Calculated properties

Q: What does r²SCAN0 give for La2MgTiO6 (space group P21/c) (on the r2SCAN structure)?
A: The calculated energy band gap is 6.0 eV.

As measured, PbBiO2Cl (Cmcm) has a volume of 19.49 Å³/atom (diffraction).
Task: estimate the PBE0 result for perite (PbBiO$_2$Cl).
Answer: volume per atom 20 Å³ per atom

Measurements on Mg2Cu (Fddd) find a volume of 18.22 Å³/atom (diffraction).
Task: estimate the LDA result for Mg$_2$Cu (space group Fddd).
Answer: volume per atom 17 Å³ per atom

In experiments on Ag2Nb(S2)(P2S6) (Pnma), a = 12.219, b = 26.372, c = 6.752 Å (diffraction, on the paper's own axes).
Q: What does PBE0 give for Ag$_2$Nb(S$_2$)(P$_2$S$_6$) (space group Pnma)?
A: The unit-cell edge length a is 12.507 Å, the b-axis lattice constant is 26.676 Å and the cell length c is 6.831 Å.